Compound; Space group; Case; Functional; Remark; ΔEf [eV/atom]; lab value
rocksalt HfC; Fm-3m; -; DFT (PBE); -; -0.99; formation enthalpy = -230.1 kJ/mol, or -1.192 eV/atom (298 K)
Hf2Ta3C5; R-3m; -; TPSS; doubtful: it includes the strain energy of another functional's geometry; -0.91; -
FeGa3; P4_2/mnm; -; MACE-MPA-0 (machine-learned potential); -; -0.22; formation enthalpy = -99.2 kJ/mol (powder, 298 K, direct synthesis calorimetry)
Na6ZnGa2; C2/m; -; AM05; doubtful: it includes the strain energy of another functional's geometry; 0.05; -
HfGeO4; P2_1/c; -; SCAN; -; -2.80; -
Ta3HfTi4Si8; Pmm2; -; DFT (PBE); -; -0.40; -
Na2AgSb; Cmcm; -; DFT (PBE); -; -0.37; -
Al3GaO6; Cm; -; DFT (PBE); doubtful: it includes the strain energy of another functional's geometry; -2.63; -
paraelectric LiNbO3; R-3c; -; DFT (PBE); -; -2.56; LiNbO3 (R3c): formation enthalpy = -1338 kJ/mol
ordered HfS1.25Se0.75; Cm; sheet, 1 layer; r2SCAN+D3(BJ); -; -1.69; -
Mn2BiSbSe4I2; Cm; -; DFT (PBEsol); -; -0.40; -
HfSnS2Se2; P2/m; -; r2SCAN+rVV10; doubtful: it includes the strain energy of another functional's geometry; -1.04; -
L12 TaIr3; Pm-3m; -; optB88-vdW; doubtful: it includes the strain energy of another functional's geometry; -0.70; -
BiSb3Te2Se4; -; sheet; DFT (PBE); doubtful: it includes the strain energy of another functional's geometry; -0.21; -
CrSiTe3; R-3; -; rev-vdW-DF2; -; -0.13; -
RuNiSi2; P2_1; -; DFT (PBEsol); -; -0.68; -
α-CsReO4; -; -; r2SCAN meta-GGA; -; -1.98; CsReO4 (Pnma): formation enthalpy = -1076 kJ/mol, or -1.859 eV/atom (298 K)
ordered Sc0.5Al0.5N; C2/m; -; BLYP; doubtful: it includes the strain energy of another functional's geometry; -1.71; -
ordered In0.5Ga0.5As0.5Sb0.5; Pmm2; -; SevenNet-l3i5+D3(BJ) (machine-learned potential); -; -0.13; -
NbWSe4; C2/m; -; r2SCAN+D3(BJ); -; -0.79; -
Ta2PdS6; C2/m; -; rev-vdW-DF2; -; -0.99; -
RbC8; P6/mmm; -; DFT (PBE); -; -0.15; RbC8 (Fddd): formation enthalpy = -11.6 kcal/mol, or -0.0559 eV/atom (298 K)
Na2CuAgCo4O8; P-1; -; DFT (PBEsol); doubtful: it relaxed to a cell whose proportions differ from the given one's by over 8%; -1.03; -
TiSiO4; P2; -; SCAN; doubtful: it includes the strain energy of another functional's geometry; -3.16; -
Ti2FeCo2Ga; Cmcm; -; DFT-LDA; doubtful: it includes the strain energy of another functional's geometry; -0.41; -
BaPtAs; P213; -; PET-OMAD-S (machine-learned potential); -; -0.96; -
Cu3Al; Pmmn; -; DFT-LDA; doubtful: it includes the strain energy of another functional's geometry; -0.17; Cu3Al (phase not stated): formation enthalpy = -16.8 kcal/mol (298 K)
OsPt4; R-3m; -; DFT (PBEsol); -; 0.03; -
Li4Mg; C2/m; -; r2SCAN meta-GGA; doubtful: it includes the strain energy of another functional's geometry; -0.02; -
TaMoSe4; Pmmn; sheet, 1 layer; PET-OMAD-S (machine-learned potential); doubtful: it includes the strain energy of another functional's geometry; -0.77; -
BiGaTa2Se8; P2; sheet, 1 layer; PBE+D3(BJ); -; -0.41; -
CaCdC2O6; P2_1/c; -; MACE-MPA-0 (machine-learned potential); -; -1.97; -